Computed values

## Hf3Te2 (I4/mmm), Re substituting for Hf (10-fold site), 1 in 15
HSE06 results
remark: doubtful: it includes the strain energy of another functional's geometry
substitution energy: 0.5 eV

## Ni₇Ge₂Si (I4/mmm), (100) slab, 3.6 Å film
r²SCAN results
mean distance to the nearest neighbour: 2.273 Å
distance between the film's outermost nuclei: 1.930 Å
shortest distance between two atoms: 2.260 Å

## Cs₂AgBiI₆ double perovskite
r²SCAN results
energy of formation: -1.2 eV per atom

## niobium vanadium silicide Nb₂VSi₂ (P4/mbm), neutral Va_Nb, 30-atom cell, from the pure elements
AM05 results
remark: doubtful: it includes the strain energy of another functional's geometry
defect formation energy: 3.1 eV

## beryllium zinc telluride BeZnTe₂ (P3m1), (112̄0) slab, 6.2 Å film
r2SCAN+rVV10 results
electron affinity: 3.7 eV

## Ca2Ir3NiGe4 (C222)
MS2 results
density of states within about 0.4 eV of the Fermi level: 0.540 states/eV per atom

## intermetallic CuAl₈, (100)-oriented slab, about 8 Å thick ({110} on the underlying cubic axes)
HSE06 results
density of states within about 0.2 eV of the Fermi level: 0.262 states/eV per atom

## Ga2SSeTe (Cm), (010) surface, 7.8 Å film
HSE06 results
mean distance to the nearest neighbour: 2.334 Å
distance between the film's outermost nuclei: 7.430 Å
shortest distance between two atoms: 2.190 Å

## cobalt silicide Co₃Si (P6₃/mmc), As_Co, 1 in 18
LDA results
remark: doubtful: it includes the strain energy of another functional's geometry
substitution energy: 0.6 eV

## ordered FeGe₀.₅Si₀.₅ (P4/mmm), Sb_Si, 1 in 8
HSE06 results
remark: doubtful
density of states within about 0.4 eV of the Fermi level: 0.124 states/eV per atom

## Ga5AlN6 (Pmm2), neutral Ga vacancy (site 2 of 3), 48-atom cell
HSEsol results
calculated widest gap near the Fermi level: 1.267 eV
calculated gap between filled and empty levels: 0.834 eV
net spin moment of the cell: 3 μB
largest spin moment on one atom: 0.503 μB

## D019 Fe₃Ge, Ru_Fe, 1 in 18
AM05 results
density of states within about 0.4 eV of the Fermi level: 0.901 states/eV per atom
spin polarisation near the Fermi level: -26.55 %
net spin moment of the cell: 36.02 μB
largest spin moment on one atom: 2.182 μB

## CrSbSe (P2₁3), neutral Va_Sb, 24-atom cell
r²SCAN results
net spin moment of the cell: 25 μB
largest spin moment on one atom: 3.415 μB

## Cu3Au-type PtNi₃, Bi_Ni, 1 in 24
PBEsol results
remark: doubtful
net spin moment of the cell: 15.83 μB

## Si₆CSn₄Ge (P1)
SevenNet-0 (machine-learned potential) results
bulk modulus: 66 GPa

## Sc₄As₃S (Cmmm), neutral S_As (site 1 of 2), 32-atom cell, from the pure elements
HSE06 results
remark: doubtful: it includes the strain energy of another functional's geometry
defect formation energy: -0.8 eV

## ordered Rb₀.₅K₂.₅P (P3m1), (112̄0) slab, 11.3 Å film
HSE06 results
ionization potential: 2.4 eV

## Ga₂SiS (I4̄2d), Zn_Ga, 1 in 20
HISS results
calculated widest gap near the Fermi level: 1.281 eV
calculated gap between filled and empty levels: 0.608 eV
net spin moment of the cell: 1 μB
largest spin moment on one atom: 0.153 μB

## intermetallic Ti₃Pt (Pm3̄n), Ir_Pt, 25% Ir
GAM results
density of states within about 0.4 eV of the Fermi level: 1.331 states/eV per atom

## tantalum tungsten carbide Ta₂W₃C₅ (P6̄m2)
HISS results
density of states within about 0.4 eV of the Fermi level: 0.312 states/eV per atom

## BaAg2SiSe2Te2 (Fmm2), (110) surface, 10.9 Å film
HSE06 results
calculated band gap: 2.0 eV

## strontium hafnium phosphide SrHfP₂ (R3m), (112̄0) slab, 11.5 Å film
HSE06 results
electron affinity: 3.2 eV

## ordered In₀.₃₇₅Ga₀.₆₂₅P₀.₂₅Sb₀.₇₅ (Pmm2), neutral Va_P (next to 4 Ga), 32-atom cell
HSE06 results
calculated gap between filled and empty levels: 0.000 eV

## wurtz-stannite Cu₂ZnSiS₄
r²SCAN results
volume: 18 Å³ per atom
experimental value: volume = 18.26 Å³/atom (296 K, diffraction)

## intermetallic Mn₃Ni (P6₃/mmc), (101̄0) slab, 4.3 Å film
r²SCAN results
surface energy: 2.9 J/m²

## intermetallic Zr₆FeSn₂ (P6̄2m)
PET-OMat-S (machine-learned potential) results
energy of formation: -0.4 eV per atom

## Pd5Ge (C2/m), (110) surface, 8.9 Å film
r²SCAN results
density of states within about 0.2 eV of the Fermi level: 0.580 states/eV per atom

## magnesium titanium oxide Mg₆TiO₈ (Fm3̄m)
MACE-MPA-0+D3(BJ) (machine-learned potential) results
shear modulus (Hill average): 102.4 GPa
Young's modulus (Hill average): 250.7 GPa
elastic constant C11: 262.9 GPa
elastic constant C12: 95.41 GPa
elastic constant C44: 117.2 GPa
Poisson's ratio (Hill average): 0.224

## scandium indium selenide ScInSe₂ (R3m), (112̄0) slab, 5.7 Å film
HISS+SOC results
calculated band gap: 1.8 eV

## TiAu2Sn (P4/mmm), neutral Au vacancy, 32-atom cell, from the pure elements
SOGGA11 results
remark: doubtful: it includes the strain energy of another functional's geometry
defect formation energy: 0.7 eV

## ZrTi4 (I4/m), (101) surface, 10.5 Å film
MS-B86bl results
remark: doubtful: it includes the strain energy of another functional's geometry
surface energy: 2.0 J/m²

## Cu3SbS4 (Pmn21), Ta substituting for Sb, 1 in 4
r²SCAN results
substitution energy: -2.8 eV